When Al4AsP2Sb [#111] (-3.6% uniaxial strain along [110], other dimensions held) is calculated with DFT (PBE) (remark: without LO-TO splitting), the top optical phonon is 411 cm-1.

We ran PET-MAD-S 1.6 (machine-learned potential) on AlLuN4Sc2 [#119] and found that its volume is 11.1 Å³/atom.

When Al2GaO6Sc [#155] (R32 order with 75% unlike pairs) is calculated with DFT (PBEsol), the mean electron mass is 0.50 m_e.

When Mo2NbS3Se3 [#156] (+2.25% biaxial strain in the (0001) plane, other dimensions held) is calculated with DFT-LDA, the density of states within about 0.2 eV of the Fermi level is 0.309 states/eV per atom.

When AlGaN3Sc [#107] (-3% biaxial strain in the (001) plane) is calculated with revPBE, the hole mass (harmonic mean over directions) is 0.301 m_e, the energy relative to the unstrained cell is 22.95 meV/atom and the mean in-plane stress, positive in tension is -12.44 GPa.

When ordered In0.5Ga0.5As [#156] (-1.5% biaxial strain in the (11-20) plane) is calculated with GFN1-xTB (tight binding), the energy relative to the unstrained cell is 3.162 meV/atom and the mean in-plane stress, positive in tension is -1.107 GPa.

When cadmium telluride is calculated with MACE-MPA-0+D3(BJ) (machine-learned potential), the volume is 35.1 Å³/atom. Experiment gives it a volume of 34.01 Å³/atom (diffraction).

We ran r2SCAN meta-GGA on Ge2N8Si3Sn [#6] (+1.2% biaxial strain in the (010) plane) (remark: without LO-TO splitting) and found that its top optical phonon is 1035 cm-1.